Ag3In3SnSb (Pmm2), +2.4% uniaxial strain along [010]; vdW-DF-cx; density of states within about 0.2 eV of the Fermi level: 0.374 states/eV per atom
MgSnO<sub>2</sub> (No. 99); rev-vdW-DF2; mean electron effective mass: 0.61 m_e
NbTa<sub>5</sub>IrPt (No. 25), +2% biaxial strain in the (100) plane; RPBE; density of states within about 0.2 eV of the Fermi level: 0.744 states/eV per atom
Ga<sub>2</sub>AsSb (No. 26), -2% uniaxial strain along [100]; DFT (PBE); longest distance from As to its first shell of neighbours: 2.511 Å; mean transverse strain: 0.420 %
Li<sub>3</sub>N (No. 191); DFT (PBEsol) (remark: doubtful); lowest optical phonon at the zone centre (negative if imaginary): -96.63 cm⁻¹
Zn2InGaO5 (P63/mmc); DFT (PBE); formation energy: -1.60 eV/atom
Sn<sub>3</sub>Si<sub>3</sub>C<sub>4</sub>Ge<sub>2</sub> (No. 156), -0.5% uniaxial strain along [1-100]; rev-vdW-DF2; volume: 16.8 Å³/atom
Ge<sub>2</sub>VSbTe<sub>5</sub> (No. 156); hybrid DFT (HSE06); largest spin moment on one atom: 2.092 μB
In<sub>4</sub>O<sub>4</sub>SeS (No. 187), +1% biaxial strain in the (0001) plane; AM05; energy relative to the unstrained cell: 1.757 meV/atom; mean in-plane stress, positive in tension: 1.796 GPa
NiSi2 (Fm-3m), +3.6% uniaxial strain along [001]; DFT (PBEsol); lowest optical phonon at the zone centre (negative if imaginary): 294.6 cm⁻¹
Sr2PbTiO6 (I4/m); DFT (LDA) (remark: doubtful); hole mass (harmonic mean over directions): 2.361 m_e
Pb3ZrTi2O9 (Pm); DFT (PBEsol); shortest distance from Zr to its first shell of neighbours: 1.964 Å; longest distance from Zr to its first shell of neighbours: 2.109 Å
Sr<sub>2</sub>RuPbO<sub>6</sub> (No. 123); DFT (LDA) (remark: doubtful: the run may have ended in a false, metastable or unconverged electronic or spin state); formation energy: -2.03 eV/atom
AgV5O8 (Pmna); DFT (r2SCAN); net magnetic moment: 0.71 μB/atom
HfSnO4 (Cmmm), +1% biaxial strain in the (001) plane; HSE06@PBE; calculated band gap: 4.09 eV
Rb3MnNi2F9 (P63/mmc); PBE+U; volume: 15.4 Å³/atom
CdMnTe<sub>2</sub> (No. 8), +2.25% shear strain between [100] and [010]; rSCAN; net magnetic moment: 0.00 μB/atom
Pt2Si (P-62m), +1.5% uniaxial strain along [1-100]; MACE-MPA-0 (machine-learned potential); volume: 14.8 Å³/atom; vs measured: unstrained Pt2Si (I4/mmm): volume 15.49 Å³/atom (diffraction)
WMoO<sub>6</sub>, 2D form, +2.4% uniaxial strain along a shortest lattice vector, other dimensions held; HSE06@PBE; calculated smallest direct gap: 3.719 eV
MgHgSeTe (No. 160), -4.5% uniaxial strain along [1-100]; HSE06@PBE; calculated smallest direct gap: 0.819 eV
PbSi<sub>5</sub>Ge<sub>6</sub> (No. 8); vdW-DF-cx; volume: 23.2 Å³/atom
MgZnNBr (No. 160); PBE+D3(BJ); volume: 14.8 Å³/atom
trigonal Te (No. 152); DFT (r2SCAN) (remark: doubtful: it relaxed to a cell whose proportions differ from the given one's by over 8%); shear modulus (Hill average): 10.85 GPa; Young's modulus (Hill average): 26.51 GPa; elastic constant C11: 19.82 GPa; elastic constant C12: 5.31 GPa; elastic constant C13: 16.52 GPa; vs measured: shear modulus 16.7 GPa (A8), Young's modulus 41.3 GPa, C11 32.57 GPa (trigonal, single crystal, 298 K), C12 9.1 GPa (single crystal), C13 25.7 GPa (trigonal, single crystal, 298 K)
TaNb<sub>3</sub>Co<sub>8</sub> (No. 160), -0.8% uniaxial strain along [0001]; DFT (PBE); volume: 12.6 Å³/atom